Simulation summary

CsLi2CuO2 [I4/mmm]
functional: MACE-MPA-0 (machine-learned potential)
remark: without LO-TO splitting
highest zone-center phonon frequency: 605 cm⁻¹

InAl3PAs3 [Pm]
functional: HSE06@PBE
calculated band gap: 1.75 eV

WVO4 [P2_1/c], -0.8% equibiaxial strain in (010)
functional: PET-OMat-S (machine-learned potential)
energy relative to the unstrained cell: 1.241 meV/atom
mean in-plane stress, positive in tension: -2.134 GPa

NbWCr2N2 [P4/nmm]
functional: PBE
volume: 11.0 Å³ per atom

Sr2TiSnO6 [I4/m], uniaxial strain ε = -1.6% along [100]
functional: PBEsol
remark: without LO-TO splitting
highest zone-center phonon frequency: 791 cm⁻¹

MnRu3Pt2Pd2 [Pmmm]
functional: AM05
remark: not the ground state; doubtful: it includes the strain energy of another functional's geometry
formation energy: 0.02 eV per atom

NiAs-type CrSb, +3.6% (10-10) biaxial strain, out-of-plane dimension fixed
functional: PET-OMat-S (machine-learned potential)
energy relative to the unstrained cell: 26.48 meV/atom
mean in-plane stress, positive in tension: 5.116 GPa

HInO2 [Pmn2_1]
functional: PBEsol
volume: 9.9 Å³ per atom
expt.: volume 9.80 Å³/atom (diffraction)